Calculated properties

SiO2 (Pna21) | SevenNet-l3i5+D3(BJ) (machine-learned potential) | formation enthalpy: -2.81 eV per atom [expt.: SiO2 (crII): formation enthalpy -910.7 kJ/mol (298.15 K)]
ecandrewsite (zinc metatitanate) | DFT-PBEsol | formation enthalpy: -2.49 eV per atom [expt.: formation enthalpy -309.1 kcal/mol (298 K)]
Mg₅Cd (C2/m) | DFT-PBE | formation enthalpy: -0.04 eV per atom
Cs2InBiBr4Cl2 (I4/mmm) | PBE+D3(BJ) (remark: doubtful: it includes the strain energy of another functional's geometry) | formation enthalpy: -1.45 eV per atom
Sb4SeS3I4 (Pm) | DFT (LDA) (remark: doubtful: it includes the strain energy of another functional's geometry) | formation enthalpy: -0.70 eV per atom
TiTaC₂ (R-3m) | PET-OMat-S (machine-learned potential) | formation enthalpy: -0.82 eV per atom
hafnium titanate (HfTiO₄) (P2₁/m) | SevenNet-l3i5 (machine-learned potential) | formation enthalpy: -3.22 eV per atom [expt.: HfTiO4 (orthorhombic alpha-PbO2 type, disordered, Pbcn): formation enthalpy -3.513 eV/atom (powder, 298 K, oxide-melt solution calorimetry with tabulated oxide enthalpies)]
Mn₂PtNi₉ (P4/mmm) | MACE-MPA-0 (machine-learned potential) | formation enthalpy: -0.10 eV per atom
Ba₃Ti₂SnO₉ (Cmmm) | DFT (LDA) (remark: doubtful: it includes the strain energy of another functional's geometry) | formation enthalpy: -3.20 eV per atom
CaCu₄Pt (P-6m2) | DFT-r2SCAN | formation enthalpy: -0.32 eV per atom
AlB₃Sb₄ (P-43m) | MACE-MPA-0 (machine-learned potential) | formation enthalpy: 0.34 eV per atom
Ta₁₂SnGeSi₂ (Fm-3) | DFT-r2SCAN | formation enthalpy: -0.20 eV per atom